First-principles data

monoclinic NbO₁₀TaV₂ (Pm), (100) plane strained biaxially by +1% by PET-OMat-S (machine-learned potential) → volume per atom 17.0 Å3/atom
trigonal AsIn₆Sb₅ (P3m1), (0001) plane strained biaxially by +1% by r2SCAN → volume per atom 34.6 Å3/atom
cubic LiNaSe (F4̄3m) by LDA → volume per atom 21.0 Å3/atom
hexagonal CuNb (P6̄m2) by PBE → volume per atom 15.4 Å3/atom
tetragonal Al₂Mo (I4/mmm) by PBEsol → volume per atom 15.1 Å3/atom
rhombohedral AsIn₅P₄ (R3m) by LAK → volume per atom 27.3 Å3/atom
rhombohedral B₆P (boron subphosphide) (R3̄m) by LDA → volume per atom 8.5 Å3/atom
monoclinic tungsten(VI) oxide (P2₁/c), -1.6% uniaxial strain parallel to [001] by PBE (remark: doubtful: the cells may differ in a second way, such as a distortion that only some of them made, so their differences needn't come from the stated change) → volume per atom 14.3 Å3/atom; vs measured: unstrained WO3 (P21/c): volume 13.24 Å³/atom (diffraction)
monoclinic Al₄As₃P (Cm), (001) plane strained biaxially by -2.25% by PBEsol → volume per atom 21.7 Å3/atom
hexagonal CGe₃ (P6₃mc) by PET-OMat-S (machine-learned potential) → volume per atom 17.6 Å3/atom
K2NiF4 (I4/mmm) by vdW-DF-cx (remark: not the ground state) → volume per atom 15.3 Å3/atom; vs measured: volume 14.99 Å³/atom (diffraction)
orthorhombic MgO₄Sn₃ (Pmm2) by r2SCAN+D3(BJ) → volume per atom 17.1 Å3/atom